DFT results

Ta$_{5}$As$_{4}$ (space group I4/m, #87), neutral tantalum vacancy (V$_{Ta}$) (12-fold site), 27-atom host supercell by r2SCAN meta-GGA -> mean density of states in a window of roughly ±0.4 eV centred on E$_{F}$ 0.401 states/eV per atom
GaAl2As3 (space group I-4m2), (100) surface, 8.0 Å film by HSE06 hybrid DFT -> CBM depth below vacuum 3.93 eV
LiInO$_{2}$ (lithium indium oxide) (space group R$\bar{3}$m, #166) by PBE0@PBE -> calculated electronic band gap 4.60 eV; vs lab value: LiInO2 (tetragonal, I41/amd): band gap 4.0 eV (powder, UV-vis diffuse reflectance)
ordered AlAs$_{0.5}$Sb$_{0.5}$ (space group P$\bar{4}$m2, #115), (100) facet, thickness t = 14.8 Å by DFT (PBE) -> average nearest-neighbor distance ⟨d$_{NN}$⟩ 2.555 Å, film thickness (nucleus to nucleus) 13.51 Å, shortest interatomic distance 2.445 Å
InGaAlAs3 (space group P3m1), neutral As vacancy (next to 3 Al and 1 In), 24-atom cell, from the pure elements by MACE-MPA-0 (machine-learned potential) -> defect formation enthalpy ΔH$_{f}$ 2.75 eV
InGa$_{2}$PAs$_{2}$ (space group Imm2, #44) by PET-OMat-S (machine-learned potential) -> V/N 24.6 Å³ per atom
Cu4OS (space group P-43m), (110) surface, 9.6 Å film by DFT (PBEsol) -> surface energy γ 0.46 J/m²
InSb (indium(III) antimonide), (110) facet, thickness t = 11.5 Å by r2SCAN meta-GGA -> average nearest-neighbor distance ⟨d$_{NN}$⟩ 2.826 Å, film thickness (nucleus to nucleus) 9.825 Å, shortest interatomic distance 2.807 Å
ordered Ge$_{0.4}$Si$_{0.6}$ (space group Imm2, #44), neutral germanium antisite on the silicon site (Ge$_{Si}$) (site 4 of 6), 30-atom host supercell by DFT (PBEsol) -> mean radial shift ⟨Δr⟩ of the defect's first neighbours (negative if inward) 0.038 Å, maximum atomic displacement in the host lattice 0.039 Å
PbSiS3 (space group #161) by DFT (PBEsol) -> ΔH$_{f}$ -0.44 eV per atom
WP (tungsten phosphide), (100) thin film, ~9 Å thick, outermost P replaced by C by PW91 -> mean density of states in a window of roughly ±0.2 eV centred on E$_{F}$ 0.618 states/eV per atom
ordered W$_{0.5}$Mo$_{0.5}$B$_{2}$ (space group R3m, #160), carbon on the boron site (C$_{B}$) (site 3 of 4), x_C = 6.25% by DFT-LDA -> lattice constant a 2.967 Å, lattice constant c 20.92 Å, doped-site bond distance d$_{avg}$, averaged over the 3 nearest neighbours 1.680 Å, per-atom volume change ΔV/V$_{0}$ -0.671 %
InCu$_{3}$O$_{2}$ (space group R$\bar{3}$m, #166), (0001) facet, thickness t = 9.7 Å by DFT (PBEsol) -> average nearest-neighbor distance ⟨d$_{NN}$⟩ 1.913 Å, film thickness (nucleus to nucleus) 7.831 Å, shortest interatomic distance 1.809 Å
Zr$_{3}$CN$_{2}$ (space group P$\bar{3}$m1, #164) by DFT (PBEsol) -> lattice constant a 3.252 Å, lattice constant c 7.938 Å, crystal density 7.165 g/cm^3, average nearest-neighbor distance ⟨d$_{NN}$⟩ 2.282 Å, shortest interatomic distance 2.273 Å
In2GaPAs2 (space group P3m1), (11-20) surface, 4.2 Å film by HSE06 hybrid DFT -> calculated electronic band gap 2.31 eV
Hf$_{3}$Co$_{2}$Ge$_{3}$ (space group Cmcm, #63), (001) facet, thickness t = 13.2 Å by DFT (PBEsol) -> average nearest-neighbor distance ⟨d$_{NN}$⟩ 2.487 Å, film thickness (nucleus to nucleus) 12.00 Å, shortest interatomic distance 2.310 Å
TaNb$_{2}$C$_{3}$ (space group I4/mmm, #139), (001) facet, thickness t = 13.5 Å by r2SCAN meta-GGA (remark: doubtful: it includes the strain energy of another functional's geometry) -> surface energy γ 1.50 J/m²
ordered W$_{0.5}$Mo$_{0.5}$Te$_{2}$ (space group P$\bar{6}$m2, #187), neutral tungsten vacancy (V$_{W}$), 24-atom cell, chemical potentials of the pure elements by WC (remark: doubtful: it includes the strain energy of another functional's geometry) -> defect formation enthalpy ΔH$_{f}$ 2.62 eV
Ba2RuNbO6 (space group P4/mmm), N substituting for O (next to 2 Nb), 8.33% N by DFT (PBE) -> lattice constant a 4.088 Å, lattice constant c 8.132 Å, doped-site bond distance d$_{avg}$, averaged over the 2 nearest neighbours 1.978 Å, per-atom volume change ΔV/V$_{0}$ -0.045 %
Hf$_{2}$GeSiO$_{8}$ (space group I$\bar{4}$, #82), zirconium on the hafnium site (Zr$_{Hf}$) (site 1 of 2), 1/4 substitution by DFT (PBE) (remark: doubtful) -> per-atom volume change ΔV/V$_{0}$ 0.165 %
rhombohedral lanthanum orthoferrite (space group R$\bar{3}$c, #167) by BLYP -> mean density of states in a window of roughly ±0.4 eV centred on E$_{F}$ 0.572 states/eV per atom, spin polarization near the Fermi level -60.62 %, maximum site-projected spin moment 2.692 μB; vs lab value: LaFeO3 (orthorhombic perovskite, Pnma): ordered moment 4.6 μB (for Fe)
Pb2HfTiO6 (space group Pmm2), neutral O vacancy (next to 1 Hf and 1 Ti), 40-atom cell, from the pure elements by r2SCAN meta-GGA -> defect formation enthalpy ΔH$_{f}$ 5.43 eV
3R-molybdenum disulphide, nanosheet, 1L by HSE06@PBE -> VBM depth below vacuum 6.11 eV; vs lab value: MoS2 (2H monolayer, P63/mmc): ionisation energy 6.02 eV (monolayer, UPS)
ScRu, (110) thin film, thickness: approx. 9 Å by r2SCAN meta-GGA -> workfunction 3.96 eV
PdSe2 (space group Pa-3), (110) surface, 6.6 Å film by DFT (PBE) -> surface energy γ 0.49 J/m²
IrO2 (space group P42/mnm), (001) surface, 4.7 Å film by DFT-LDA -> mean density of states in a window of roughly ±0.2 eV centred on E$_{F}$ 1.037 states/eV per atom
ScGaO$_{3}$ (space group R3c, #161) by AM05 -> ΔE$_{mix}$ vs. R$\bar{3}$c Sc$_{2}$O$_{3}$ and R$\bar{3}$c Ga$_{2}$O$_{3}$ 30.72 meV/atom
In2AlAs2Sb (space group P3m1), Sn substituting for Sb, under -1.6% of biaxial strain in the (0001) plane (on the ordered crystal's own axes), 1 in 4 by r2SCAN meta-GGA (remark: doubtful: the moment doesn't fit the electron count, so bands are partly filled on this k-mesh) -> net spin magnetic moment per cell 0.667 μB, maximum site-projected spin moment 0.140 μB
tellurium-I, (0001) facet, thickness t = 9.9 Å by DFT (PBE) -> surface energy γ 0.32 J/m²
WMoS$_{2}$Se$_{2}$ (space group Cm, #8) by PBE+D3(BJ) -> V/N 18.6 Å³ per atom
Y$_{2}$Pd$_{2}$Pb (space group P4/mbm, #127), neutral palladium antisite on the lead site (Pd$_{Pb}$), 30-atom host supercell by r2SCAN meta-GGA -> mean radial shift ⟨Δr⟩ of the defect's first neighbours (negative if inward) -0.057 Å, maximum atomic displacement in the host lattice 0.092 Å
In$_{2}$Ga$_{4}$PSb$_{5}$ (space group Pm, #6) by DFT (PBE) -> lattice constant a 7.653 Å, b 4.406 Å, lattice constant c 10.84 Å